[PBEsol] orthorhombic AgW5 (Cmmm), (001) plane strained biaxially by +2%: volume = 16.3 Å³/atom
[r2SCAN] tetragonal AgFPbSe (P4/nmm), (001) plane strained biaxially by -1.5%: volume = 20.1 Å³/atom
[PBEsol] CsLuO2 (P63/mmc): volume = 17.2 Å³/atom
[SCAN] cubic MnPbRhTi (F-43m): volume = 15.2 Å³/atom
[r2SCAN] triclinic In2Se5Sn (P1): volume = 33.6 Å³/atom
[r²SCAN+rVV10] HfTiTe4 (P2/m), at 3 GPa: volume = 26.8 Å³/atom
[PBEsol] orthorhombic Ga3InSb4 (Amm2): volume = 30.1 Å³/atom
[r2SCAN] tetragonal Al3GaSb4 (I-42m): volume = 29.4 Å³/atom
[HSE06] orthorhombic Al2PtRu2Ti (Cmmm): volume = 13.8 Å³/atom
[PBEsol] IrNi3 (Pm-3m): volume = 11.3 Å³/atom
[TM] orthorhombic Ga5Ti3 (Pmmm): volume = 15.1 Å³/atom
[LDA] monoclinic AlGaTe3 (Cc): volume = 30.3 Å³/atom
[PBEsol] tetragonal CuIrPt (P4/nmm): volume = 13.5 Å³/atom
[MACE-MPA-0 (machine-learned potential)] K2TiNbO6 (Fm-3m): volume = 12.9 Å³/atom
[r2SCAN] monoclinic Pb3S4Sn (C2/m), (001) plane strained biaxially by +1.5%: volume = 26.6 Å³/atom
[PET-OMat-S+D3(BJ) (machine-learned potential)] monoclinic HfNiS4Zr (Cm), (001) plane strained biaxially by -1%: volume = 18.1 Å³/atom
[BEEF-vdW] orthorhombic AgS2Sb (Pnma): volume = 25.3 Å³/atom; vs expt.: AgS2Sb (C2/c): volume = 23.17 Å³/atom (diffraction)
[PBEsol] orthorhombic Au4Ca2GaIn2Zn (C222): volume = 21.4 Å³/atom
[MACE-MPA-0 (machine-learned potential)] monoclinic HgPb2S5Sn2 (Cm): volume = 26.5 Å³/atom
[r²SCAN+D3(BJ)-ATM] trigonal Se6Sn2Zr (P-3m1): volume = 26.3 Å³/atom
[PET-MAD-S 1.6 (machine-learned potential)] orthorhombic Cu2S2Se2SnZn (Fmm2): volume = 21.5 Å³/atom
[r2SCAN] orthorhombic GaTa (Cmcm): volume = 16.2 Å³/atom
[N12] monoclinic CsIn2KO2 (Cm): volume = 25.7 Å³/atom
[PBEsol] orthorhombic MoNbNi (Ima2): volume = 14.5 Å³/atom
[PBEsol] Ga (Cmcm), at 3 GPa: volume = 17.3 Å³/atom; vs expt.: Ga (Cmcm) at ambient pressure: volume = 18.68 Å³/atom (257 K, diffraction)
[PBEsol] trigonal As3Ga2In2Sb (P3m1): volume = 26.9 Å³/atom
[r2SCAN] InGaAl2O6 (R-3): volume = 10.5 Å³/atom
[PBEsol] rhombohedral Mg3Pb4S7 (R-3m), under uniaxial strain of +2.25% in the [0001] direction: volume = 22.2 Å³/atom
[r²SCAN+D3(BJ)] tetragonal Te2V3 (I4/mmm): volume = 18.9 Å³/atom
[r²SCAN+rVV10] tungstenite (S2W) (P63/mmc): volume = 18.1 Å³/atom; vs expt.: volume = 17.68 Å³/atom (diffraction)
[PBEsol] tetragonal AuSr4Zn (P4/mmm): volume = 36.7 Å³/atom
[PET-OMAD-S (machine-learned potential)] MgZn3S2Se2 (C2): volume = 21.6 Å³/atom